According to r2SCAN, neutral Hg_Se in Hg4SSe2Te (I-42m) (supercell of 32 atoms) has a computed HOMO-LUMO gap of 0.000 eV.

According to PET-OMat-S+D3(BJ) (machine-learned potential), VSeSN3Cl2 (P-1) has a Voigt–Reuss–Hill shear modulus of 10.93 GPa, an E_Hill of 27.11 GPa, a highest Γ-point phonon frequency of the simulation cell of 987.0 1/cm, a mixing energy relative to VS2N3Cl2 and VSe2N3Cl2 in the P-1 structure of -9.278 meV/atom and a Voigt-Reuss-Hill Poisson ratio ν_VRH of 0.240.

At the HSE06 level, the RhSr2BaO5 (100) surface (Immm) (t_film = 7.6 Å) shows a highest spin magnetic moment among all atomic sites of 0.605 μB.

At the SevenNet-0 (machine-learned potential) level, BiO2 (C2/c) shows a volume of 15.0 Å^3/atom. As measured, BiO2 (C2/c) has a volume of 13.98 Å³/atom (diffraction).